Simulation summary

Crystal & Space group & Method & Bulk elastic modulus [GPa] & measured \\
\hline
ZrNi$_3$Si$_2$ & C2/m & r2SCAN meta-GGA & 192 & - \\
AlGeP & Imm2 & r2SCAN+rVV10 & 84 & - \\
Y$_3$Fe$_4$GaO$_{12}$ & I$\bar{4}$2d & r2SCAN+U & 167 & - \\
UMn & Fd-3m & r2SCAN meta-GGA & 97 & - \\
InAlN$_2$ & Pna2$_1$ & r2SCAN+rVV10 & 177 & - \\
Zr$_3$Sb & I$\bar{4}$ & r2SCAN meta-GGA & 110 & - \\
La6MoO12 & R-3 & r2SCAN+U & 131 & - \\
NdMnO4 & I41/amd & r2SCAN+U & 125 & - \\
Fe$_2$MoAl & Fm$\bar{3}$m & r2SCAN meta-GGA & 158 & - \\
Fe$_2$Ni$_3$ & C2/m & r2SCAN meta-GGA & 199 & - \\
RbCuO$_2$ & Cmcm & r2SCAN meta-GGA & 38 & - \\
ZrIrBe & Pmma & r2SCAN meta-GGA & 190 & - \\
Ba3Pb2S7 & P21/c & r2SCAN+rVV10 & 33 & - \\
Ba$_7$Pt$_5$ & C2/m & r2SCAN+rVV10 & 35 & - \\
CdPdTeO$_6$ & P$\bar{3}$1c & r2SCAN+rVV10 & 138 & - \\
PrTeSe$_2$ & Cmcm & r2SCAN+D4 & 46 & - \\
InSb$_2$Te & P4/mmm & r2SCAN+rVV10 & 57 & - \\
MnAl$_2$ & P4/mmm & r2SCAN meta-GGA & 92 & - \\
Ca$_2$Pd$_2$In & C2/c & r2SCAN meta-GGA & 64 & - \\
Ra$_{11}$Bi$_{10}$ & Immm & r2SCAN+rVV10 & 27 & - \\
SrRu2Sb2 & I4/mmm & r2SCAN+rVV10 & 93 & - \\
AcTe$_2$S & Cmcm & r2SCAN meta-GGA & 37 & - \\
strontium orthostannate (Sr$_2$SnO$_4$) & P4$_2$/ncm & r2SCAN+rVV10 & 127 & Sr2SnO4 (I4/mmm): bulk modulus 122 GPa (powder, synchrotron XRD in a diamond anvil cell) \\
Zn$_2$GeSe$_4$ & I$\bar{4}$ & r2SCAN+rVV10 & 48 & - \\
SrAl$_2$Si$_2$ & P$\bar{3}$m1 & r2SCAN meta-GGA & 64 & bulk modulus 64 GPa (alpha, trigonal CaAl2Si2-type, powder, 300 K, high-pressure synchrotron XRPD) \\
EuZnGe & P6$_3$/mmc & r2SCAN+rVV10 & 59 & - \\
Fe$_7$Ni$_5$ & P4/mmm & r2SCAN meta-GGA & 185 & - \\
Sc$_6$Ru$_7$Al$_{16}$ & Fm$\bar{3}$m & DFT (PBEsol) & 138 & - \\
GdHf$_2$N$_3$ & P$\bar{3}$m1 & r2SCAN meta-GGA & 232 & - \\
Ta5GaGe2 & I4/mcm & r2SCAN meta-GGA & 206 & - \\
LiNdSn$_2$O$_6$ & Pmc2$_1$ & r2SCAN meta-GGA & 155 & - \\
ZnMoN$_2$ & P6$_3$mc & r2SCAN+rVV10 & 262 & - \\